DFT results

L11 NiCu | PBEsol | volume per atom: 11 A^3/atom
Pb2TiSnO6 (I4mm, tetragonal) | PBE | volume per atom: 15 A^3/atom
AgAlSSe (Cc), -1.5% biaxial strain in the (010) plane | PBE | volume per atom: 23 A^3/atom
In3P2As (P3m1, trigonal) | GFN1-xTB (tight binding) | volume per atom: 27 A^3/atom
BaTm2NiSe5 (I4/mcm, tetragonal) | PBE | volume per atom: 24 A^3/atom
Pb3Hf2O7 (I4/mmm, tetragonal), at 1.5 GPa | PBEsol | volume per atom: 15 A^3/atom
Ag2Y (Fd-3m, cubic) | r2SCAN | volume per atom: 21 A^3/atom
MnFeNi4Pt2 (P-4m2) | PET-OMat-S (machine-learned potential) | volume per atom: 13 A^3/atom
Sr3Ti2PbO9 (P4/mmm) | PBE | volume per atom: 13 A^3/atom
Pb4Al2TaNbO12 (I4/mmm) | PBE | volume per atom: 13 A^3/atom
ordered In0.5Ga0.5N (P6_3mc, hexagonal), at 4 GPa | GFN1-xTB (tight binding) | volume per atom: 13 A^3/atom
Ta3Ge5 (P4/mmm, tetragonal) | PBEsol | volume per atom: 17 A^3/atom
LuHf2Zr (Pmm2, orthorhombic) | PET-OMat-S (machine-learned potential) | volume per atom: 24 A^3/atom
HfTiO2S2 (Cmmm) | PBE | volume per atom: 16 A^3/atom
Al4Hf3C6 (R-3m, rhombohedral), +1.5% biaxial strain in the (0001) plane | PBEsol | volume per atom: 12 A^3/atom
NiPd (P-3m1, trigonal), -1.5% uniaxial strain along [11-20] | EAM (force field) | volume per atom: 13 A^3/atom
Sr2ZrTiO6 (Amm2, orthorhombic), at 6 GPa | PBEsol | volume per atom: 13 A^3/atom
Zr4CN3 (Cmmm, orthorhombic), +2% uniaxial strain along [001] | PBE | volume per atom: 13 A^3/atom
K2AgGaCl6 (Fm-3m, cubic), -0.5% biaxial strain in the (111) plane | PBEsol | volume per atom: 25 A^3/atom
RbCuH2O2 (C2) | PBEsol | volume per atom: 16 A^3/atom
CsCl-type TiRu | PET-OMAD-S (machine-learned potential) | volume per atom: 14 A^3/atom; vs measured: volume = 14.42 Å³/atom (diffraction)
HfZrO4 (P21) | CHGNet 0.3.0+D3(BJ) (machine-learned potential) | volume per atom: 12 A^3/atom
ordered InSe0.5S0.5 (R3m, rhombohedral) | PBE+D3(BJ) | volume per atom: 28 A^3/atom
Cu6Sn5 (C2/c), +2% biaxial strain in the (001) plane | PBEsol | volume per atom: 18 A^3/atom; vs measured: unstrained Cu6Sn5 (C2/c): volume = 17.78 Å³/atom (diffraction)
Sb2SeTe2 (R3m, rhombohedral), +1% uniaxial strain along [1-100] | PET-MAD-S 1.6+D3(BJ) (machine-learned potential) | volume per atom: 31 A^3/atom; vs measured: unstrained Sb2SeTe2 (R-3m): volume = 30.32 Å³/atom (302 K, diffraction)
WO3 (Cmcm, orthorhombic), +1.2% uniaxial strain along [001] | r2SCAN | volume per atom: 14 A^3/atom; vs measured: unstrained WO3 (P21/c): volume = 13.24 Å³/atom (diffraction)
WC-type MoP, -1.2% biaxial strain in the (0001) plane | SevenNet-l3i5 (machine-learned potential) | volume per atom: 14 A^3/atom; vs measured: unstrained MoP (P-6m2): volume = 14.35 Å³/atom (diffraction)
LiCuIBr (P3m1, trigonal) | optB88-vdW | volume per atom: 28 A^3/atom
WHfCSi (R3m, rhombohedral) | r2SCAN | volume per atom: 14 A^3/atom
Ti3SeS2 (Cm, monoclinic), +1.6% uniaxial strain along [100] | CHGNet 0.3.0 (machine-learned potential) | volume per atom: 16 A^3/atom
Nb2WIrO8 (Cmm2, orthorhombic) | PET-OMat-S (machine-learned potential) | volume per atom: 12 A^3/atom
hcp Cr (P63/mmc) | PBE | volume per atom: 12 A^3/atom; vs measured: Cr (Im-3m): volume = 11.99 Å³/atom (diffraction)